We ran HSEsol on Se substituting for O (site 1 of 2) in SrHfO3 in Pnma (1 in 24) and found that its calculated largest spacing between adjacent energy levels near the Fermi level is 4.747 eV and its calculated HOMO-LUMO energy gap ΔEHL is 4.747 eV. In the lab, SrHfO3 (Pnma) shows a band gap of 6.1 eV (film, spectroscopic ellipsometry).
We ran DFT (PBEsol) on Ca2Pd4InSn in P-3m1 and found that its mean atomic volume is 20.1 Å^3/atom.
We ran MS0 on LaScNiP2 in P63mc (remark: doubtful: the average over energy may be far from the value at the Fermi level itself, and can even change the other way) and found that its DOS near EF (about ±0.4 eV) is 0.192 states/eV per atom.
When Ge substituting for In in MgInGaO4 in Imma (1 in 4) is calculated with optB88-vdW, the calculated largest spacing between adjacent energy levels near the Fermi level is 1.766 eV and the calculated HOMO-LUMO energy gap ΔEHL is 0.000 eV.
When Bi substituting for Te (site 1 of 4) in TiMoTe4 in P-3m1 (1 in 24) is calculated with hybrid DFT (HSE06) (remark: doubtful: it includes the strain energy of another functional's geometry), the substitutional energy is 1.70 eV.
When Cd substituting for Mg in MgSc2CSn in P2/m (1 in 6) is calculated with r²SCAN-L (remark: doubtful: it includes the strain energy of another functional's geometry), the substitutional energy is 1.22 eV.
When ordered ZnSn0.5Si0.5P2 in C2 is calculated with M06-SX (remark: doubtful: it includes the strain energy of another functional's geometry), the mixing energy relative to ZnSnP2 and ZnSiP2 in the I-42d structure is 5.550 meV atom⁻¹.
When a (110)-oriented surface of Mg3Y4Ru2 in P2/m (3.4 Å film) is calculated with hybrid DFT (HSE06), the calculated bandgap is 0.00 eV.
When a (110) film of MnPtCuAl (about 11 Å thick, with Ga for the outermost Al) is calculated with HISS, the DOS near EF (about ±0.2 eV) is 0.302 states/eV per atom, the spin polarization near EF is -12.45 % and the maximum site-projected spin moment is 4.495 μB.
We ran MS-B86bl on a (110)-oriented surface of VMo in P4/nmm (10.8 Å film) and found that its DOS near EF (about ±0.2 eV) is 0.901 states/eV per atom.
When Cu substituting for Ni in Ni3In in P63/mmc (1 in 18) is calculated with hybrid DFT (HSE06) (remark: doubtful), the net spin magnetic moment per cell is 9.52 μB.
When ScNi2Pt2Au in Imm2 is calculated with r²SCAN+rVV10, the E_form is -0.57 eV atom⁻¹.
When Pt4Cu3Al in C2/m is calculated with EAM (force field) (remark: doubtful: it relaxed to a cell whose proportions differ from the given one's by over 8%), the frequency of the lowest Γ-point optical mode (negative values denote imaginary frequencies) is 75.71 cm^-1.
We ran SCAN+rVV10 on vanadium substituting for Pd in L12 PdCu3 in Pm-3m (1 in 8) (remark: doubtful: it includes the strain energy of another functional's geometry) and found that its substitutional energy is 1.08 eV.
We ran r²SCAN+SOC on Sc substituting for Gd (site 1 of 3) in monoclinic gadolinium oxide (16.7% Sc) and found that its calculated largest spacing between adjacent energy levels near the Fermi level is 3.942 eV and its calculated HOMO-LUMO energy gap ΔEHL is 3.942 eV. Measurements on Gd2O3 (C2/m) find an optical gap of 5.1 eV (roughly, at an unstated temperature, by electron energy-loss spectroscopy, on a thinned polycrystal).
When a neutral O vacancy defect in KCdCO3F in P-6c2 (42-atom cell, from the pure elements) is calculated with r²SCAN+rVV10, the formation energy E_f is 4.29 eV.
We ran PET-MAD-S 1.6 (machine-learned potential) on Y3Pd2Zn in P-3m1 and found that its mean atomic volume is 21.7 Å^3/atom.
We ran HSE12 on a (11-20)-oriented surface of Pb4CdSTe4 in R-3m (8.8 Å film) and found that its electron affinity χ is 3.47 eV.
When Au2InBSe4 in I-4 is calculated with PET-OMat-S (machine-learned potential), the mean atomic volume is 23.8 Å^3/atom.
We ran r²SCAN+D3(BJ) on a (100)-oriented surface of Rb2CuAuCl6 in I4/mmm (14.0 Å film) and found that its calculated min. direct gap is 0.637 eV.
We ran G0W0+BSE on Mg2AlGa3O8 in R-3m and found that its BSE refractive index at 589 nm is 1.858.
We ran DFT (PBEsol) on ordered Al1.5Ga0.5SSe2 in P1 (remark: doubtful: it relaxed to a cell whose proportions differ from the given one's by over 8%) and found that its bulk modulus is 32 GPa.
We ran PBEsol+D3 on BaBi2O4 in C2/m (remark: doubtful: it includes the strain energy of another functional's geometry) and found that its E_form is -1.77 eV atom⁻¹.
We ran hybrid DFT (HSE06) on Mo substituting for Nb in PtNb2Te6 in C2/m (1 in 10) and found that its DOS near EF (about ±0.4 eV) is 0.196 states/eV per atom.